- GaAl2 [No. 12]: r²SCAN+D3(BJ) N(E) within ~0.2 eV of E_F 0.364 states/eV per atom
- 2H-tungsten telluride, freestanding sheet, 1L: rev-vdW-DF2 energy of cleavage 0.37 J/m²
- LiAuS [Fddd], neutral S-on-Au antisite, 24-atom cell: PBEsol cell spin magnetic moment 0.969 μ_B, maximum spin magnetic moment on a single atom 0.209 μ_B
- MgHgS2 [No. 123], (110) face, 10.9 Å slab: PBE (remark: doubtful) N(E) within ~0.2 eV of E_F 0.171 states/eV per atom
- scheelite-type lutetium orthovanadate: PBE (remark: doubtful: it includes the strain energy of another functional's geometry) E_form -2.95 eV/atom
- Hg2AsI [No. 160]: PET-OMAD-S (machine-learned potential) C44 1.99 GPa
- Al2CS [No. 160], (11-20) face, 3.5 Å slab: PBE+D2 computed band gap 1.84 eV
- KAgCu6O4 [No. 166]: PW91 (remark: doubtful: it includes the strain energy of another functional's geometry) E_form -0.45 eV/atom
- yttrium(III) oxide [No. 60], (010) face, 5.8 Å slab: PBE EA 2.67 eV [measured: Y2O3 (Ia-3): electron affinity 1.84 eV]
- Cu2GaBSe4 [No. 82], O_i^0 center, 32 atoms per supercell: PBE computed largest eigenvalue gap in the neighborhood of the Fermi level 1.055 eV, computed energy gap between occupied and unoccupied states 1.055 eV
- TiTaCN [No. 160], (11-20) face, 4.6 Å slab: PBE work function φ 3.88 eV
- In3GaO6 [No. 146], Cd_Ga center, on 1 of 4 sublattice sites: revTPSS cell spin magnetic moment 1 μ_B, maximum spin magnetic moment on a single atom 0.104 μ_B
- ZrTi3N4 [Cmmm], Mo substituting for Zr, 1 in 4: PBE substitution energy E_sub 2.58 eV
- MgZnF4 [No. 65], (010) face, 13.5 Å slab: PBE mean NN distance 1.995 Å, extent of the slab's atomic coordinates along the surface normal 12.89 Å, shortest interatomic contact 1.944 Å
- 4H-zinc(II) sulfide: PBE volume per atom 20.1 Å³ per atom [measured: volume 19.81 Å³/atom (4-layer polytype, diffraction)]
- TiNbO4 [I-4m2]: LDA N(E) within ~0.2 eV of E_F 0.687 states/eV per atom, spin polarization around the Fermi energy 15.24 %, maximum spin magnetic moment on a single atom 0.136 μ_B
- zinc blende cadmium selenide [No. 216], (110) face, 4.4 Å slab: PBEsol EA 3.80 eV [measured: CdSe (hexagonal, P63mc): electron affinity 4.95 eV]
- NiCuAl [No. 156], (11-20) face, 4.0 Å slab: PBE N(E) within ~0.2 eV of E_F 0.993 states/eV per atom
- CaCu5-type SrCu5, Zr_Sr center, Zr doping level: 16.7%: PBEsol a 5.097 Å, cell parameter along the c axis 3.989 Å, mean dopant–neighbour distance over the 18 closest atoms 3.055 Å, change in cell volume per atom -2.327 %
- lanthanum lutetium oxide [No. 156], (11-20) face, 5.6 Å slab: PBE EA 1.47 eV
- SrMg2N2 [P-3m1], (11-20) surface, 7.3 Å film: PBE0@PBE computed minimum direct band gap 2.298 eV
- WMoGeSi3 [No. 38], W_Mo^0 center, 36 atoms per supercell: PBEsol average nearest-neighbor outward relaxation at the defect site 0.003 Å, maximum host-atom displacement 0.007 Å
- Hf2ZrS5Se [Cm], sheet, 2 layers: HSE06@PBE EA 4.83 eV
- γ-indium monoselenide [No. 160], freestanding sheet, 1L: PBE+D3(BJ) mean NN distance 2.662 Å, thickness d from the bottommost to the topmost atom 5.391 Å, a 4.027 Å
- CaNi2Si [No. 194], (10-10) face, 3.4 Å slab: LDA work function φ 4.04 eV
- HfZrCN [No. 156], (11-20) face, 9.6 Å slab: PBEsol mean NN distance 2.181 Å, extent of the slab's atomic coordinates along the surface normal 7.957 Å, shortest interatomic contact 2.077 Å
- RhNiAs [No. 129], V_Ni^0 center, supercell size: 24 atoms, reference: pure elements: PBEsol formation energy 0.49 eV
- A15 Nb3Pb [No. 223]: PBEsol volume per atom 18.6 Å³ per atom [measured: volume 18.96 Å³/atom (diffraction)]
- Ga2AsSb [P3m1], neutral Ga interstitial, 36-atom cell: optB88-vdW N(E) within ~0.4 eV of E_F 0.177 states/eV per atom
- HfTaN2 [No. 38], V_N^0 center (site 1 of 2), supercell size: 36 atoms, reference: pure elements: PET-MAD-S 1.6 (machine-learned potential) formation energy 2.66 eV
- Li2AgSn [No. 225], (110) face, 9.2 Å slab: PET-OMat-S (machine-learned potential) surface energy γ 0.54 J/m²
- BaAg2S2 [P-3m1], (11-20) surface, 8.8 Å film: PBE computed minimum direct band gap 1.069 eV